Compound; Symmetry; Case; Functional; Remark; Result; experiment
B2 Be1 O4; Pc, #7; -; r2SCAN meta-GGA; -; magnetization M 0.0 μB per atom; -
CmO2; Fm-3m, #225; -; r2SCAN, Reuss's bound at 300 K; -; bulk modulus in the Reuss approximation at room temperature from the r2SCAN meta-GGA 157.5 GPa; -
rock-salt CaO; Fm-3m; temperature: 300; Boltzmann equation in r2SCAN; -; "mean κ_lat at room temperature obtained by solving the phonon Boltzmann equation with r2SCAN force constants 28.24 W m⁻¹ K⁻¹; lowest directional κL at room temperature (r2SCAN) 28.2 W m⁻¹ K⁻¹; κL anisotropy (max/min) at room temperature from the r²SCAN phonon BTE 1.00; mean relative phonon linewidth at room temperature (BTE, r2SCAN) 1.50 %; ratio of coherence conductivity κc to total lattice thermal conductivity κL at room temperature (BTE with the r2SCAN functional) 1.00 %"; thermal conductivity 27 W/(m K) (300 K)
lithium copper oxide (LiCuO2); I4_1/amd, #141; -; HSE06 hybrid DFT; -; HSE06 maximum zone-center phonon frequency without the non-analytical term correction 701 cm⁻¹; -
indium gallium nitride (InGa2N3); Cmc2_1, #36; -; HSE06 hybrid DFT; -; calculated energy band gap 2.2 eV; -
AlTi3Mo2N3; P4/mmm; -; r2SCAN meta-GGA; -; "maximum local moment m_max 0.35 μ_B; volume magnetization μ0M 0.00 T; magnitude of the spin polarization at the Fermi level 0.00 %; magnetic energy difference ΔE = E_other − EFM (lowest-energy other order) -8 meV per magnetic atom"; -
lutetium manganese oxide (Lu2Mn2O7); Fd-3m, #227; temperature: 300; Boltzmann equation in r2SCAN+U; without scattering by spins; "mean phonon thermal conductivity κph at room temperature calculated using r2SCAN with a Hubbard U correction 4.47 W m⁻¹ K⁻¹; smallest principal value of the lattice thermal conductivity tensor at room temperature from the Boltzmann transport equation with r²SCAN+U 4.47 W m⁻¹ K⁻¹; ratio of κph along the most conductive direction to that along the least conductive (300 K, Boltzmann equation, r²SCAN+U) 1.00"; -
Cd2ZnBe7Te10; P-4m2; -; HSE06 hybrid DFT; -; calculated energy band gap 2.3 eV; -
Al1 La1 O6 Te1; P-6c2, #188; -; HSE06 hybrid DFT; -; magnetization M 0.0 μB per atom; -
praseodymium iron aluminum nitride (Pr2FeAlN4); P2_1/m, #11; -; HSE06 hybrid DFT; 4f levels left out; calculated energy band gap 1.2 eV; -
Ac1 La1 O2 Te1; I4mm, #107; -; Meep, on r2SCAN+rVV10 with the gap of HSE06; -; metalens zone efficiency at 532 nm 67 %; -
Li-Ru-Rh compound LiRu7Rh4; P3m1, #156; -; DFT (PBEsol); -; volume per atom 13 A^3/atom; -